Computed values

Compound; Space group; Case; Method; Remark; Result; experiment
orthorhombic Mg₂O₃Sr; Immm; -; DFT (r2SCAN); -; bulk modulus B 125 GPa; -
rhombohedral Ba₄ClHN₂; R-3m; -; PBE0; -; theoretical E_gap 2.70 eV; -
tetragonal AgAlSe₂; P-4m2; under biaxial strain of +2.4% in the (001) plane; hybrid DFT (HSE06); -; theoretical E_gap 1.71 eV; unstrained AgAlSe2 (I-42d): band gap 2.7 eV (powder, diffuse reflectance)
RhAl7; P4/mmm; -; DFT (LDA); -; volume per atom 14.9 Å^3/atom; -
AgBiF4; P4/mmm; -; DFT (r2SCAN); -; formation energy from the elements -2.13 eV/atom; -
PbSe; R3m; -; MN12-SX; -; theoretical lowest direct bandgap 2.344 eV; PbSe (rocksalt, Fm-3m): smallest direct gap 0.29 eV (300 K, direct)
tetragonal La₂ScZn; P4mm; -; DFT-PBEsol; doubtful; "ab-plane electron-phonon resistivity at 300 K 88.13 μΩ-cm; phonon contribution to the c-axis resistivity at 300 K 146.5 μΩ-cm; total EPC strength λ 1.276; average distance an electron travels between collisions at 300 K 1.336 nm"; -
Sr4SeS3; Cmmm; -; r²SCAN+rVV10; -; harmonic mean of the directional hole effective masses 0.529 m_0; -